Simulation summary

formula, space group, case, functional, remark, mean atomic volume [Å³ per atom], experimental value
Nb₂Ru₉Ta, P4/mmm, -, PBE, -, 14.8, -
AlN₄Sc₃, Cmmm, -, CHGNet 0.3.0 (machine-learned potential), -, 10.7, -
CoOPtSe, R3m, biaxially strained by -2.4% in the (101̄0) plane, PET-OMAD-S (machine-learned potential), -, 13.1, -
NbS₄W, P3̄m1, -, GFN1-xTB (tight binding), doubtful: it relaxed to a cell whose proportions differ from the given one's by over 8%, 16.7, -
GaLi₂Pb, P4/mmm, -, PBE+D3, -, 18.5, -
B1 AlAs, -, -, GFN1-xTB (tight binding), -, 16.5, AlAs (F-43m): volume 22.67 Å³/atom (diffraction)
Cu₆InSn, P4/mmm, biaxially strained by +0.5% in the (001) plane, PET-OMAD-S (machine-learned potential), -, 13.8, -
As₂CCa₂Y₂, P6̄m2, -, PBEsol, -, 25.2, -
Ge₃La₃Sc, P6̄m2, under an applied pressure of 1.5 GPa, PBE, -, 28.5, -
Si₁₀VW₄, I4/mmm, under an applied pressure of 2 GPa, PBE, -, 13.4, -
CdInAlO4, R3m, -, PBEsol, -, 12.3, -
ZrS2, I41/amd, -, LDA, -, 22.0, -
TiSn4S9Se, P3m1, -, PBE+D3(BJ), -, 22.0, -
Cr₆ErGe₆, P6/mmm, -, PBE, -, 14.4, -
GeMn₂Si, P2₁, -, PBE, -, 12.2, -
CuInO₂, R3m, uniaxial [112̄0] strain of -1.5%, PET-OMAD-S (machine-learned potential), -, 13.4, unstrained CuInO2 (R-3m): volume 13.60 Å³/atom (diffraction)
SiSn₃, R3m, -, GFN1-xTB (tight binding), -, 30.7, -
Cu₄Ni, C2/m, biaxially strained by -3% in the (001) plane, PET-OMAD-S (machine-learned potential), -, 10.8, -
CaF2-type CoSi₂, -, uniaxial [111] strain of -2%, GFN1-xTB (tight binding), -, 13.6, unstrained CoSi2 (Fm-3m): volume 12.87 Å³/atom (diffraction)
A15 SiV₃, Pm3̄n, -, PBE, -, 13.1, volume 13.15 Å³/atom (diffraction)
orthorhombic BF₄Na, -, -, RPBE, -, 13.3, volume 12.11 Å³/atom (diffraction)
Nb₂Si₈TaZr, C222, biaxially strained by +1.2% in the (001) plane, PET-OMAD-S (machine-learned potential), -, 15.1, -
antiperovskite CCo₃Sn, -, -, PET-OMat-S (machine-learned potential), -, 11.3, -
GeHfO₈SiW, P1̄, -, r2SCAN, -, 10.2, -
BrCs₂IO₆, Cm, biaxially strained by -1% in the (001) plane, PBEsol, -, 19.4, -
Mn₄NiZn₅, Cmmm, -, PBEsol, -, 12.4, -
AgCuO₄, Amm2, -, PBEsol, -, 10.4, -
AlGaInN₃, Cm, uniaxial [100] strain of +3%, PBE, -, 12.9, -
Mo₂S₃Se, P3m1, uniaxial [11̄00] strain of +1.2%, GFN1-xTB (tight binding), doubtful: it relaxed to a cell whose proportions differ from the given one's by over 8%, 18.6, -
AlGa₃N₄, P4̄3m, uniaxial [111] strain of +1%, PBE, -, 11.6, -
BiCa₂NbO₆, P4/mmm, -, PBE, -, 15.2, -
simple cubic Sn, -, relaxed from Pm-3m, PBE, -, 29.5, Sn (I41/amd): volume 27.05 Å³/atom (diffraction)